At the DFT-r2SCAN level, Cd4CrAlO7 [P63/mmc] shows a maximum site-projected spin moment of 3.040 μ_B.
At the DFT (LDA) level, Sn5Si7 [Cm] shows a density of states within about 0.4 eV of the Fermi energy of 0.093 states/eV per atom.
According to DFT-r2SCAN, tetragonal caesium superoxide has a lowest zone-centre optic mode frequency (negative when imaginary) of 134.0 cm-1.
At the DFT-PBE level, lithium fluoride (LiF) shows an average high-frequency dielectric constant of 2.045, a polarization-averaged long-wavelength refractive index of 1.430 and a linear birefringence (e-ray index minus o-ray index) of 0.000. As measured, it has an electronic permittivity of 2 and a refractive index of 1.3832 (at 1500 nm, 296.75 K).
At the DFT-HSE06 level, Ga3SbN4 [P3m1] shows a calculated bandgap energy of 0.00 eV.
According to DFT-PBE, Cr3Ga9C5 [Amm2] has a formation enthalpy of 0.54 eV atom⁻¹.
At the BLYP level, cubic lead titanium oxide [Pm-3m] (Pm-3m starting model) shows a calculated Eg (direct) of 1.677 eV.
At the DFT (LDA) level, trigonal elemental selenium [P3121] (+1% isotropic strain within the (0001) plane) (remark: doubtful: it relaxed to a cell whose proportions differ from the given one's by over 8%; without LO-TO splitting) shows a highest optical phonon frequency at Γ of 200 cm-1. When unstrained Se (trigonal, P3121) is measured, the highest zone-centre phonon is 233 cm⁻¹ (vibrational spectroscopy).